We ran r2SCAN on YScCu$_{2}$Zn$_{2}$P$_{4}$ [P3m1] and found that its shear modulus is 58 GPa and its Young's modulus is 146 GPa. When the (110) surface of TaNb2Re3 [Cmmm] is calculated with r2SCAN, the work function is 4.10 eV. When Ru2Si3 (P-4c2) is measured, the volume is 13.47 Å³/atom (diffraction). When tetragonal Ru2Si3 [P-4c2] is calculated with r2SCAN, the volume is 13.7 Å³/atom. When ordered RhIn$_{0.5}$Ga$_{0.5}$(1 1 0) surface [Fm$\bar{3}$m] is calculated with r2SCAN, the adsorption energy of whole H2 in r2SCAN is -0.54 eV. When AlSbO$_{3}$ [R$\bar{3}$] is calculated with r²SCAN+rVV10, the shear modulus is 35 GPa and the Young's modulus is 86 GPa. When Sc$_{3}$TaC$_{4}$(2 2 1) surface [Pm$\bar{3}$m] is calculated with r2SCAN, the surface energy is 1.47 J/m2. When the (20-21) surface of LaCo2Al9 [P6/mmm] is calculated with r2SCAN (remark: perhaps lowered by a distortion), the surface energy is 0.83 J/m2. When CeLuSb$_{2}$ [R$\bar{3}$m] is calculated with r2SCAN, the formation energy is -1.31 eV/atom. We ran r2SCAN on MgZnAl$_{2}$As$_{2}$Te$_{2}$(0 0 1) surface [P$\bar{4}$2$_{1}$m] and found that its ionization energy is 5.57 eV. We ran r²SCAN+rVV10 on ordered Sb$_{2}$Te$_{0.5}$Se$_{2.5}$ [P2$_{1}$/c] and found that its density is 5.69 g/cm³, its energy above competing phases is 16 meV/atom and its cohesive energy is 2.95 eV/atom. When Mg2TaRu [P4/nmm] is calculated with r2SCAN, the volume is 18.2 Å³/atom. We ran r²SCAN+rVV10 on Ta$_{3}$Ir$_{4}$Al$_{2}$Sb$_{3}$(1 0 0) surface [P$\bar{4}$3m] (remark: may be polar) and found that its surface energy is 2.39 J/m2. We ran r²SCAN+rVV10 on RbPt$_{3}$In$_{5}$Ga(0 0 1) surface [Pmmn] and found that its work function is 1.79 eV. We ran r²SCAN+rVV10 on Li$_{4}$Sn [I4/m] and found that its density is 2.69 g/cm³, its energy above competing phases is 17 meV/atom, its cohesive energy is 2.37 eV/atom and its states at Fermi level is 0.14 per eV per atom. When Ni$_{2}$Pd$_{4}$AgAu$_{3}$ [Pmma] is calculated with r²SCAN+rVV10, the volume is 14.8 Å³/atom. When TlGa$_{2}$(BO$_{3}$)$_{3}$ [C2/c] is calculated with r²SCAN+rVV10, the volume is 9.4 Å³/atom.